Simulation summary

In3Sr [R-3m, no. 166]; vdW-DF-cx (remark: doubtful: it relaxed to a cell whose proportions differ from the given one's by over 8%); formation energy from the elements -0.34 eV per atom
AsAu2PSe8 [P1, no. 1]; HSE06+D3(BJ); formation energy from the elements 0.03 eV per atom
NbNiPd [I4mm, no. 107]; AM05 (remark: doubtful: it includes the strain energy of another functional's geometry); formation energy from the elements -0.30 eV per atom
MgPt7 [Fm-3m, no. 225]; DFT-PBEsol; formation energy from the elements -0.33 eV per atom; vs experiment: formation enthalpy = -211.2 kJ/mol (powder, 298 K, solution calorimetry in liquid tin)
IrRhIn2 [Pmmm]; PET-MAD-S 1.6 (machine-learned potential) (remark: doubtful: it relaxed to a cell whose proportions differ from the given one's by over 8%); formation energy from the elements -0.33 eV per atom
Cd3MgSeTe3 [Pm, no. 6]; optB88-vdW; formation energy from the elements -0.59 eV per atom
Pt5In [P-62m]; revTPSS; formation energy from the elements -0.20 eV per atom
In3P2Sb [Imm2, no. 44]; DFT (r2SCAN); formation energy from the elements -0.30 eV per atom